At the r²SCAN level, Co3RhIn4 (Im-3m, cubic) shows a G of 60 GPa and a modulus of elasticity of 154 GPa.

According to r2SCAN+U, TiTc2O6 (Pbcn, orthorhombic) has a ρ of 5.85 g/cm^3 and an energy above the convex hull of competing phases of 29 meV/atom.

According to r2SCAN+rVV10, PrB2O4Cl (P-1, triclinic) has a bulk modulus B of 87 GPa.

According to HSE, Al4TiO8 (R-3m, rhombohedral) has a mean atomic volume of 9.6 A^3/atom.

According to r²SCAN, NbCu4 (P2/m) has a formation energy from the elements of 0.00 eV/atom.

At the r²SCAN level, YScZrO5 (P21/c) shows a formation energy from the elements of -3.82 eV/atom.

In experiments on MnO (Fm-3m), the band gap is 3.6 eV. At the HSE level, manganese(II) oxide (C2/c, monoclinic) shows a calculated band gap Eg of 1.77 eV.

According to r²SCAN, GdGaO2 (Pmmn) has a calculated band gap Eg of 0.00 eV.

At the r²SCAN level, Hf3O5 (P21/m, monoclinic) shows a ρ of 10.38 g/cm^3, an atomisation energy per atom of 7.67 eV/atom and a total DOS at the Fermi energy of 0.072 per eV per atom.

According to r²SCAN, AuScHfO5 (P1, triclinic) has a net magnetic moment μ of 0.00 μB per atom.

According to r²SCAN, YAg3PdO4 (P4/nmm, tetragonal) has a calculated band gap Eg of 0.00 eV.

According to r²SCAN, Ti3B5C (P-62m, hexagonal) has a mean atomic volume of 8.3 A^3/atom.

According to HSE, Al4GeO8 (P-4m2, tetragonal) has a net magnetic moment μ of 0.00 μB per atom.

At the r2SCAN+rVV10 level, Pt2TeSe4 (Fd-3m) shows a calculated band gap Eg of 0.00 eV.

According to a learned potential, on a structure that the potential relaxed and DFT didn't, Ca3PdSn (Pm-3m, cubic) has a volume after relaxation with a machine-learning interatomic potential instead of DFT of 31.66 A^3/atom, a formation energy from a machine-learning potential on its own relaxed structure without DFT relaxation of -0.397 eV/atom and an energy relative to competing phases from a machine-learning potential, on a geometry optimized with the potential but not with DFT of 294 meV/atom.

At the r2SCAN+U level, NaCoTaO4 (P21/c, monoclinic) shows a mean atomic volume of 11.3 A^3/atom.

According to r²SCAN, Fe3Ru4Al8 (R-3m, rhombohedral) has a formation energy from the elements of -0.47 eV/atom.

According to r²SCAN, WReC2 (Imm2, orthorhombic) has a formation energy from the elements of -0.03 eV/atom.

At the an optimally tuned hybrid (PBE-based, with a spin-orbit correction) level, zinc-blende GaAs (F-43m) shows a min. direct gap minus Eg (optimally tuned hybrid DFT) of 0.00 eV.

According to r2SCAN+DMFT at 600 K, paramagnetic, NiSiBO4 (I-4, tetragonal) (double counting: following, bands: r2scan, kelvin: 600) has a DMFT band gap in the paramagnetic phase of 4.7 eV, a DMFT long-time local moment along one axis in the paramagnetic state, maximum over sites of 0.97 Bohr magnetons and a largest DMFT instantaneous on-site magnetic moment (z component) of 1.02 Bohr magnetons.

At the r²SCAN level, ZrOs3B2 (P6/mmm, hexagonal) shows a bulk modulus B of 305 GPa.

At the r²SCAN level, Pb7C2 (P21/m, monoclinic) shows a ρ of 9.83 g/cm^3, an energy above the convex hull of competing phases of 45 meV/atom, an atomisation energy per atom of 3.84 eV/atom and a total DOS at the Fermi energy of 0.40 per eV per atom.

At the r²SCAN level, KSrGeNbO6 (P4/nmm, tetragonal) shows a mean atomic volume of 11.8 A^3/atom.

According to PET-OMat, harmonic, on a structure that the potential relaxed and DFT didn't, NiTi2V2N3 (Cmcm, orthorhombic) has a lowest Γ-point optical phonon frequency from a machine-learned potential (negative if imaginary) of 89 cm^-1, a MLIP highest zone-center phonon frequency without the non-analytical correction of 609 cm^-1, a lowest phonon frequency at cell-doubling wavevectors from a machine-learning potential (negative if imaginary) of 21 cm^-1, a frequency of the most unstable phonon mode with a machine-learned interatomic potential (negative, or 0 if all modes are stable) of 0 cm^-1, a highest phonon frequency from a machine-learned interatomic potential of 647 cm^-1 and a ⟨ωph⟩ (ML potential) of 350 cm^-1.

At the r²SCAN level, YNbO3 (P-1, triclinic) shows a ρ of 5.97 g/cm^3, an energy above the convex hull of competing phases of 62 meV/atom and an atomisation energy per atom of 7.04 eV/atom.

According to r²SCAN, ErMnRu2B4 (P-6m2, hexagonal) has a G of 86 GPa and a modulus of elasticity of 220 GPa.

When GeS2 (phase not stated) is measured, the band gap is 3.4 eV. According to DD-r2SCANH with spin-orbit coupling, low-temperature germanium disulfide (Fdd2, orthorhombic) has a calculated band gap Eg of 4.16 eV.

According to r2SCAN+U, Ti2GeTc3O12 (I41md, tetragonal) has a ρ of 5.70 g/cm^3 and an energy above the convex hull of competing phases of 13 meV/atom.

According to r²SCAN, half-Heusler ThNiSn has a calculated band gap Eg of 0.45 eV.

At the r²SCAN level, Pd3AgGe (P21/c) shows a ρ of 10.59 g/cm^3, an energy above the convex hull of competing phases of 24 meV/atom, an atomisation energy per atom of 4.15 eV/atom and a total DOS at the Fermi energy of 0.27 per eV per atom.

According to r2SCAN+rVV10, Y4O5 (Pbca, orthorhombic) has a mean atomic volume of 16.7 A^3/atom.

According to r²SCAN, Fe3H (P-4m2, tetragonal) has a net magnetic moment μ of 1.97 μB per atom.